Calculated properties

Formula & Symmetry & Case & Theory & Remark & Result & expt. \\
\hline
I-Cu$_{2}$WS$_{4}$ & - & - & r²SCAN+rVV10 & - & E$_{f}$ -0.59 eV atom⁻¹ & - \\
tetragonal Co$_{3}$CuAl$_{2}$ & P4mm, No. 99 & - & GGA-PBEsol & without LO-TO splitting & ω$_{max}$(Γ) 351 cm-1 & - \\
tetragonal Tl$_{2}$CdZnF$_{6}$ & P4/mmm, No. 123 & pressurized to 2 GPa & LDA & - & calculated bandgap 3.31 eV & - \\
tetragonal LaLuV$_{2}$O$_{8}$ & I-4m2, No. 119 & - & GGA-PBEsol & - & bulk elastic modulus 128 GPa & - \\
La5YAu4Ag2 & I4mm & - & r²SCAN & - & DOS within ~0.4 eV of E$_{F}$ 0.844 states/eV per atom & - \\
CaMgSe2 & R3m & - & r²SCAN & - & m$_{e}$* 0.80 mₑ & - \\
LuInNb2O8 & Cm & - & GGA-PBEsol & - & frequency of the lowest Γ-point optical mode (negative values denote imaginary frequencies) 61.67 cm-1; average electronic part of the relative permittivity 4.495; directionally averaged long-wavelength refractive index 2.120 & - \\
L12 MnNi$_{3}$ & - & uniaxial strain ∥ [110]: +2%, transverse dimensions constant & rVV10+SOC & - & calculated bandgap 0.00 eV & unstrained MnNi3 (ordered fcc, Pm-3m): band gap 0 eV (metallic, no gap) \\
orthorhombic CGe$_{2}$Si$_{2}$ & Imm2, No. 44 & - & r²SCAN+SOC & - & atomic volume 16.8 Å3/atom & - \\
orthorhombic Ag$_{2}$SnSSe$_{2}$ & Cmc2$_{1}$, No. 36 & - & r²SCAN & - & lattice parameter along the a axis 12.66 Å; unit-cell parameter b 7.353 Å; c 6.855 Å; density 5.457 g/cm3; mean distance to the closest neighbouring atom 2.520 Å; mean separation ⟨d⟩ between selenium and its 4 closest neighbors 2.622 Å & - \\
Ba2Cu2HfSe4S & Cm & - & r²SCAN & - & m$_{h}$* (harmonic average over directions) 0.497 mₑ; largest normal-mode wavenumber at the simulation cell's Brillouin-zone center 290.4 cm-1; mixing enthalpy with respect to C2/m Ba$_{2}$Cu$_{2}$HfS$_{5}$ and C2/m Ba$_{2}$Cu$_{2}$HfSe$_{5}$ 7.567 meV per atom & - \\
CrB-type YSi & - & biaxially strained by +3% in the (100) plane, cell otherwise fixed & HSE06 & - & calculated bandgap 0.00 eV & unstrained YSi (Cmcm): band gap 0 eV (metallic, no gap) \\
vacancy-ordered double perovskite Rb$_{2}$SeBr$_{6}$ & - & - & r²SCAN & - & calculated bandgap 1.95 eV & - \\
monoclinic Y$_{2}$CuAgSe$_{4}$ & Cm, No. 8 & - & LDA & - & E$_{f}$ -1.22 eV atom⁻¹ & - \\
orthorhombic Sn$_{5}$Ge$_{2}$Pb$_{3}$ & Imm2, No. 44 & - & optB88-vdW & doubtful: it includes the strain energy of another functional's geometry & E$_{f}$ 0.15 eV atom⁻¹ & - \\
monoclinic Ag$_{2}$VPO$_{6}$ & C2/m, No. 12 & pressurized to 4 GPa & GGA-PBEsol & - & atomic volume 11.5 Å3/atom & Ag2VPO6 (C2/m) at ambient pressure: volume 12.33 Å³/atom (diffraction) \\